Computed values

formula & space group & system & method & remark & result & experiment \\
\hline
RuNi$_3$Al$_4$ & No. 123 & Fe$_\text{Ni}$ defect (next to 8 Al and 6 Ni), sublattice concentration 1/12 & r²SCAN & - & a-axis length 2.950 Å; lattice parameter c 11.21 Å; average distance from the dopant site to its 14 nearest neighbors 2.656 Å; relative change in volume per atom 0.038 % & - \\
FeAl$_5$ & No. 140 & neutral Al$_\text{Fe}$ defect, 24-atom cell, Al-rich growth conditions & TM & doubtful: it includes the strain energy of another functional's geometry & E$_f$ 0.73 eV & - \\
MgZnGa$_2$Al$_2$O$_8$ & No. 44 & neutral v$_\text{O}$ defect (next to 1 Al, 2 Ga and 1 Mg), 28-atom supercell, elemental reference states & PBEsol & - & E$_f$ 5.65 eV & - \\
(10-10)-oriented SrRuGe$_3$ surface & No. 194 & 10.6-Å-thick slab & r²SCAN+rVV10 & - & DOS within ~0.2 eV of E$_F$ 0.605 states/eV per atom & - \\
Ni3Ag3Au2In16 & I222 & - & HSE06 & - & calculated band gap 0.00 eV & - \\
MnAgIn$_2$Se$_3$S & No. 8 & - & MACE-MPA-0 (machine-learned potential) & - & G$_{VRH}$ 7.64 GPa; VRH Young's modulus 21.46 GPa; highest zone-center phonon frequency of the computed cell 280.6 cm-1; mixing energy relative to MnAgIn$_2$Se$_4$ and MnAgIn$_2$S$_4$ in the I-42m structure 3.267 meV atom⁻¹; VRH Poisson's ratio 0.405; polycrystalline longitudinal sound velocity 3.111 km s⁻¹ & - \\
(11-20)-oriented Ti$_2$Mo$_3$ surface & No. 166 & 13.2-Å-thick slab & PBEsol & - & surface energy γ 2.62 J m-2 & - \\
Sc3PtC & Imma & - & r²SCAN & - & a-axis length 6.315 Å; length of lattice vector b 8.791 Å; lattice parameter c 6.270 Å & - \\
Nb$_2$Ge & No. 140 & neutral v$_\text{Ge}$ defect, periodic cell with 24 atoms & r²SCAN+SOC & - & DOS within ~0.4 eV of E$_F$ 0.729 states/eV per atom & - \\
NiPt$_3$Si$_4$Ge$_4$ & No. 123 & - & r²SCAN & - & DOS within ~0.4 eV of E$_F$ 0.321 states/eV per atom; mixing energy relative to NiSiGe and PtSiGe in the P4/mmm structure 12.15 meV atom⁻¹ & - \\
Heusler Co2MnGa & Fm-3m & Mg substituting for Co, 1 in 16 & r²SCAN & - & DOS within ~0.4 eV of E$_F$ 0.683 states/eV per atom; degree of spin polarisation around E$_F$ 1.03 %; total magnetic moment per cell 37.72 μB; largest on-site spin moment 3.183 μB & - \\
Ca3Mg2Ga4 & C2/m & (010) surface, 9.0 Å film & PBEsol & - & DOS within ~0.2 eV of E$_F$ 0.572 states/eV per atom & - \\
TaNbSi2P2 & P4mm & - & r²SCAN+SOC & - & DOS within ~0.4 eV of E$_F$ 0.211 states/eV per atom & - \\
Ba$_2$LaTaO$_6$ & No. 148 & P$_\text{O}$ defect, sublattice concentration 1/18 & HISS & doubtful & calculated widest band gap in the vicinity of the Fermi level 1.199 eV & - \\
(101)-oriented Ti$_4$VGe$_3$ surface & No. 140 & 6.6-Å-thick slab & r²SCAN & - & DOS within ~0.2 eV of E$_F$ 0.986 states/eV per atom & - \\
Sr$_2$SnO$_4$ & No. 64 & - & HSE06 & - & calculated widest band gap in the vicinity of the Fermi level 4.672 eV; calculated energy gap between occupied and unoccupied states 4.672 eV & optical gap = 4.6 eV (roughly, at an unstated temperature, by optical absorption) \\
Li$_2$Ga$_2$SeTe$_3$ & No. 5 & - & HSE06 & - & V/N 28.2 Å³ per atom & - \\
Hf$_5$Ti$_3$Ru$_2$ & No. 1 & - & PBEsol & - & V/N 18.0 Å³ per atom & - \\
Mn$_2$As & - & (110) thin film, ~8 Å thick, outermost Mn replaced by Cu & HSE06 & - & calculated band gap 0.00 eV & - \\
La$_3$Ag$_2$NiGa$_2$Sn & No. 38 & - & SevenNet-l3i5 (machine-learned potential) & - & E$_{form}$ -0.51 eV atom⁻¹ & - \\
Cd$_5$ZnSe$_6$ & No. 1 & neutral v$_\text{Se}$ defect (site 5 of 6), 24-atom supercell, elemental reference states & MACE-MPA-0+D3(BJ) (machine-learned potential) & - & E$_f$ 2.55 eV & - \\
Rh$_3$Sn & No. 194 & neutral Sn$_\text{Rh}$ defect, 24-atom cell, Sn-rich growth conditions & PET-MAD-S 1.6 (machine-learned potential) & - & E$_f$ -0.41 eV & - \\
BeZn7Te8 & Amm2 & Al substituting for Zn (site 1 of 4), 1 in 14 & r²SCAN & - & substitution energy E$_{sub}$ 1.55 eV & - \\
CsTcF6 & R-3m & - & vdW-DF-C09 & doubtful: the average over energy may be far from the value at the Fermi level itself, and can even change the other way & DOS within ~0.4 eV of E$_F$ 1.041 states/eV per atom & - \\
HgGa2Po4 & I-42m & - & HISS+SOC & doubtful: the gap is so narrow that the bands may be crossed or inverted & calculated minimum vertical band gap 0.189 eV & - \\
Sr$_2$MgAu$_4$In$_3$ & No. 21 & Li$_\text{Au}$ defect (site 1 of 3), sublattice concentration 1/12 & HSE06 & - & substitution energy E$_{sub}$ 0.23 eV & - \\
RbSnCl3 & P21/m & (100) surface, 5.5 Å film & r²SCAN & - & conduction band minimum below the vacuum level 2.83 eV & - \\
(10-10)-oriented Ti$_2$TaC$_2$N surface & No. 164 & 8.0-Å-thick slab & r²SCAN & - & E$_{vac}$ − E$_F$ 4.14 eV & - \\
ScCoRhSn & Pmmm & - & MACE-MPA-0 (machine-learned potential) & - & Debye temperature from elastic constants 322.9 K & - \\
ScZnIn2 & Cmcm & neutral Zn vacancy, 32-atom cell, from the pure elements & r²SCAN+SOC & doubtful: it includes the strain energy of another functional's geometry & E$_f$ 0.64 eV & - \\
BaCaZnAs$_2$ & No. 36 & - & HSE06 & doubtful: it includes the strain energy of another functional's geometry & E$_{form}$ -1.14 eV atom⁻¹ & - \\
(100)-oriented Ca$_2$AlF$_8$ surface & No. 12 & 8.8-Å-thick slab & HISS & doubtful: it includes the strain energy of another functional's geometry & surface energy γ 0.60 J m-2 & - \\